With r2SCAN+rVV10, we obtain for rhombohedral Ra2Cd6As5 in #166 a formation enthalpy of -0.55 eV atom⁻¹. As measured, GeSb2Te4 (layered tetradymite-like, R-3m) has a formation enthalpy of -79.14 kJ/mol, or -0.1172 eV/atom (298 K, silver-saturated, extrapolated from 455-505 K, EMF of galvanic cells). With optB86b-vdW, we obtain for rhombohedral GST124 in #160 a formation enthalpy of -0.10 eV atom⁻¹. With r2SCAN+rVV10, we obtain for rhombohedral Sb2PoTe2 in #166 a formation enthalpy of -0.08 eV atom⁻¹. With r2SCAN+rVV10, we obtain for rhombohedral AgIrO2 in #166 a formation enthalpy of -0.50 eV atom⁻¹. With rev-vdW-DF2, we obtain for trigonal Cs4HgTeF4 in #156 a formation enthalpy of -2.21 eV atom⁻¹. Calculations on FeNiP4 in Pc with DFT (r2SCAN) yield a formation enthalpy of -0.41 eV atom⁻¹. As measured, TiH2 (Fm-3m) has a formation enthalpy of -140 kJ/mol. With DFT (r2SCAN), we obtain for hexagonal titanium hydride in #189 a formation enthalpy of -0.38 eV atom⁻¹. Calculations on tetragonal titanium nitride fluoride in #129 with r2SCAN+rVV10 yield a formation enthalpy of -2.54 eV atom⁻¹. With r2SCAN+rVV10, we obtain for YTl2O in P4/nmm a formation enthalpy of -1.72 eV atom⁻¹. With r2SCAN+rVV10, we obtain for monoclinic Ba15SrTi16O48 in #8 a formation enthalpy of -3.49 eV atom⁻¹. With r2SCAN+rVV10, we obtain for trigonal Bi2SnTe2 in #164 a formation enthalpy of -0.20 eV atom⁻¹. Calculations on Bi2InPSe3 in P3m1 with r2SCAN+rVV10 yield a formation enthalpy of -0.34 eV atom⁻¹. Calculations on CaRh6Be3B in P-6m2 with DFT-PBE yield a formation enthalpy of -0.37 eV atom⁻¹. Calculations on orthorhombic Li4Si7O16 in #42 with r2SCAN+rVV10 yield a formation enthalpy of -2.88 eV atom⁻¹. With DFT (r2SCAN), we obtain for tetragonal Tl5S2I in #140 a formation enthalpy of -0.49 eV atom⁻¹. Calculations on triclinic yttrium metaborate in #1 with DFT (r2SCAN) yield a formation enthalpy of -2.93 eV atom⁻¹. In experiments on Li2NH (cubic), the formation enthalpy is -221 kJ/mol (298 K). With r2SCAN+D3, we obtain for monoclinic lithium imide in #11 a formation enthalpy of -0.62 eV atom⁻¹. With r2SCAN+rVV10, we obtain for tetragonal ThAsSe in #139 a formation enthalpy of -1.66 eV atom⁻¹. Calculations on Rb2TlBiF6 in R3 with r2SCAN+rVV10 yield a formation enthalpy of -2.63 eV atom⁻¹. Experimentally, GaAsO4 (P3121) has a formation enthalpy of -240.6 kcal/mol (298 K). Calculations on orthorhombic gallium arsenate in #20 with r2SCAN+rVV10 yield a formation enthalpy of -1.67 eV atom⁻¹. With DFT (r2SCAN), we obtain for cubic divanadium hydride in #224 a formation enthalpy of 0.06 eV atom⁻¹. Calculations on rhombohedral Nb2In7C in #160 with DFT (r2SCAN) yield a formation enthalpy of -0.20 eV atom⁻¹. With DFT (r2SCAN), we obtain for tetragonal Rh2CdH2 in #139 a formation enthalpy of -0.03 eV atom⁻¹. Calculations on tetragonal SrPtSe2 in #127 with DFT (r2SCAN) yield a formation enthalpy of -1.30 eV atom⁻¹.